Calculated properties

According to WC, the (100) surface of CdZn2O3 [I-4m2] (9.9 Å film) has a CBM depth below vacuum of 4.59 eV.
At the WC level, the (100) surface of Ag2TlAsS4 [I222] (10.0 Å film) (remark: doubtful: the cells may differ in a second way, such as a distortion that only some of them made, so their differences needn't come from the stated change) shows a calculated direct band gap of 1.218 eV.
According to optB88-vdW, PdCu2Sn2 [P-6m2] has a calculated energy gap of 0.00 eV.
At the GGA-PBEsol level, neutral Mo on the Ti site in HfTiMo2N2 [Pm] (24-atom cell, from the pure elements) shows a formation enthalpy of 1.89 eV.
According to EV93, LaZrSbO6 [P312] has an average electron effective mass of 0.74 m₀.
According to r²SCAN, a (1 0 0)-oriented surface of HfCo2B2 [I4/mmm] (6.8 Å film) has an electron work function of 4.63 eV.
At the GGA-PBEsol level, the (0001) surface of VPd3 [P63/mmc] (8.8 Å film) shows an E_surf of 1.82 J/m^2.
According to r²SCAN, Pb4Sn4S2Te5Se [P2/m] has a ρ of 7.021 g cm⁻³, a mean distance to the closest neighbouring atom of 3.078 Å, a unit-cell edge length a of 7.681 Å, a b-axis length of 4.437 Å, a lattice constant c of 14.69 Å and a β angle of the conventional unit cell of 99.98 degrees.
According to HSE12s, MgYAg2 [P4/mmm] has a D(E) averaged from about 0.4 eV below to about 0.4 eV above EF of 0.487 states/eV per atom.
At the LDA level, a (11-20)-oriented surface of Rb2MgFeH6 [P-3m1] (11.9 Å film) shows a calculated direct band gap of 0.653 eV.
According to GGA-PBEsol, Zr2Rh2In [P4/mbm] has a D(E) averaged from about 0.2 eV below to about 0.2 eV above EF of 0.644 states/eV per atom, a G_VRH of 54.81 GPa, a Young's modulus E in the Hill approximation of 147.2 GPa, a c11 of 216.1 GPa, a c12 of 127.8 GPa and a c13 of 127.4 GPa.
According to rVV10, CoTeBr [C2/m] has an E_form of -0.38 eV per atom.
At the r²SCAN level, a (101)-oriented film of CaCu4Zn2 (about 8 Å thick (on the ordered crystal's own axes), with Mn for the outermost Cu) shows a calculated energy gap of 0.00 eV.
According to rev-vdW-DF2, a (0 1 0)-oriented surface of Sr2Bi2O2Se3 [C2/m] (8.1 Å film) (remark: doubtful: it includes the strain energy of another functional's geometry) has an E_surf of 0.67 J/m^2.
According to HSE, neutral Zn on the Ge site in BaAuZn2Ge [I4mm] (25-atom cell, from the pure elements) (remark: doubtful: it includes the strain energy of another functional's geometry) has a formation enthalpy of 0.77 eV.
At the r2SCAN+D3(BJ) level, a 2D form of Bi2Sb4Se4Te5 [Cm] (1 layer) (remark: doubtful) shows a CBM depth below vacuum of 4.45 eV.
According to GGA-PBEsol, Mg2ZnHgSi4As8 [Pm] has an average distance from Hg to its 4 nearest neighbors of 2.642 Å and an average distance from Zn to its 4 nearest neighbors of 2.492 Å.
According to vdW-DF3-opt1, the (100) surface of BaRh2GeP [I4mm] (4.0 Å film) has an electron work function of 4.31 eV.
At the SevenNet-0 (machine-learned potential) level, CsKRhF6 [P3m1] (remark: doubtful: it relaxed to a cell whose proportions differ from the given one's by over 8%) shows a G_VRH of 5.01 GPa, a Young's modulus E in the Hill approximation of 13.35 GPa, a max. Γ phonon freq. (computed cell) of 539.4 cm^-1, a Cs2RhF6–K2RhF6 mixing energy (P-3m1 endmembers as reference) of 6.916 meV atom⁻¹, a VRH Poisson's ratio of 0.332 and a polycrystalline P-wave velocity of 2.293 km s⁻¹.
At the HSE06+D3 level, WMoS3Se [Pmc21] shows a unit-cell edge length a of 3.172 Å, a b-axis length of 5.488 Å, a lattice constant c of 12.72 Å, a ρ of 6.822 g cm⁻³, a mean distance to the closest neighbouring atom of 2.403 Å and a mean interlayer distance of 6.362 Å.
At the SG4 level, Sc4SbTe2S2 [C2/m] shows a D(E) averaged from about 0.4 eV below to about 0.4 eV above EF of 0.344 states/eV per atom.
According to PET-OMAD-S (machine-learned potential), HgZnS2 [Pna21] has an E_form of -0.50 eV per atom.
According to LDA, BaPd2S4 [P21/m] has a calculated widest band gap in the vicinity of the Fermi level of 0.837 eV and a calculated occupied-unoccupied gap of 0.837 eV.
According to BEEF-vdW, neutral Cu on the Ag site (next to 8 Ag and 4 Cu) in Ag4Cu [I4/mmm] (25-atom cell, Cu-rich) has a formation enthalpy of 0.24 eV.
According to r²SCAN, a (11-20)-oriented surface of ScIn2AlN4 [R3m] (4.7 Å film) has a calculated energy gap of 0.00 eV.
At the HSEsol level, a (11-20)-oriented surface of Pd2AgCuIn [R3m] (8.7 Å film) (remark: doubtful: the cells may differ in a second way, such as a distortion that only some of them made, so their differences needn't come from the stated change) shows a D(E) averaged from about 0.2 eV below to about 0.2 eV above EF of 0.286 states/eV per atom.
According to rVV10, a Sb substitutional on Sn (next to 6 Te) in PbSn4STe4 [I4/mmm] (25% Sb) has a calculated occupied-unoccupied gap of 0.000 eV.
At the PBEsol+DMFT level, titanium disulfide [R3m] shows a maximum long-time d-shell magnetic moment in the paramagnetic phase of 0.044 μB and a max. instantaneous d moment of 1.455 μB.
At the HSE level, neutral Li on the Ca site in LiCaCl3 [R3c] (40-atom cell, from the pure elements) (remark: doubtful: it includes the strain energy of another functional's geometry) shows a formation enthalpy of 5.71 eV.
When BaRuO3 (Pm-3m) is measured, the saturation moment per atom is 0.16 μB (3C cubic perovskite). At the GGA-PBEsol level, cubic perovskite BaRuO3 [Pm-3m] shows a net spin moment of 0.31 μB per atom.
At the HISS level, a (0 1 0)-oriented surface of TiWO5 [Cm] (9.4 Å film) shows a calculated energy gap of 3.26 eV.
According to HLE16, Ra2TeF2 [I4/mmm] has a calculated energy gap of 3.64 eV.